First-principles data

ZnAg (space group R-3m, #166) by LDA → cell volume per atom 14.7 A^3/atom [observed: ZnAg (Pm-3m): volume = 15.72 Å³/atom (diffraction)]
CaSrSn2O6 (space group P4/mmm), at 12 GPa by rigid-ion Morse (force field) → cell volume per atom 12.4 A^3/atom
AlAuSe2 (space group P3m1, #156) by PBEsol → cell volume per atom 24.7 A^3/atom
V3Ga3N8 (space group P-6, #174), -2% biaxial strain in the (0001) plane by PET-OMAD-S (machine-learned potential) → cell volume per atom 12.5 A^3/atom
CeAsO (space group P4/nmm, #129) by MACE-MPA-0 (machine-learned potential) → cell volume per atom 17.7 A^3/atom
Ni2Co3Si10 (space group C2/m, #12), -2% uniaxial strain along [100] by r2SCAN → cell volume per atom 12.5 A^3/atom
TaGe2 (space group I4/mmm, #139), at 3 GPa by PW91 → cell volume per atom 16.2 A^3/atom [observed: TaGe2 (P6222) at ambient pressure: volume = 15.79 Å³/atom (diffraction)]
Cd3S2Se (space group C2/m, #12), -3.6% biaxial strain in the (001) plane by PET-MAD-S 1.6 (machine-learned potential) → cell volume per atom 20.3 A^3/atom